[HSE06] hexagonal Pd2Ge [No. 194], on the lattice of Pd2Sn: DOS within ~0.2 eV of E_F = 0.416 states/eV per atom
[HSE06] rhombohedral Fe5Co2Pt [No. 160], on the lattice of Fe5Co2Ni: calculated band gap = 0.0 eV
[r²SCAN] tetragonal Co2N [No. 136]: DOS within ~0.2 eV of E_F = 0.829 states/eV per atom
[MACE-MPA-0 (machine-learned potential)] tetragonal Pb4CdS4Te [No. 87], +0.5% uniaxial strain along [100]: strain energy per atom = -0.199 meV per atom, tension-positive uniaxial stress = 0.053 GPa
[LDA] Cs2AgBiBr6 [Fm-3m], at 3 GPa: cell volume per atom = 31 Å3/atom
[HSE06] A-type Y2O3 [P-3m1], -3.6% uniaxial strain along [1-100]: cell volume per atom = 13 Å3/atom [experiment: unstrained Y2O3 (Ia-3): volume = 14.81 Å³/atom (diffraction)]
[TM] orthorhombic Ga4N2AsSb [No. 25] (remark: doubtful: the cell isn't fully relaxed): formation energy per atom = 0.0 eV per atom
[HLE16] orthorhombic KAlO2, +0.8% biaxial strain in the (001) plane: conduction-band effective mass = 0.53 m_0